compound; symmetry; case; measured; theory; remark; result
hexagonal TaNbC2; P-6, hexagonal; biaxially strained by -0.8% in the (0001) plane; -; PBEsol; -; "lattice constant a 5.206 Å; lattice constant c 6.042 Å; density 10.46 g/cm³; mean distance to the nearest neighbour 2.151 Å; shortest distance from Ta to its first shell of neighbours 2.135 Å; longest distance from Ta to its first shell of neighbours 2.171 Å"
zinc blende SiGe; -; biaxially strained by +1.5% in the (001) plane; Si0.5Ge0.5 (diamond-type random alloy, Fd-3m): highest zone-centre phonon = 490 cm⁻¹ (film, 300 K, Raman scattering); LDA; without LO-TO splitting; highest zone-center phonon frequency 408 cm-1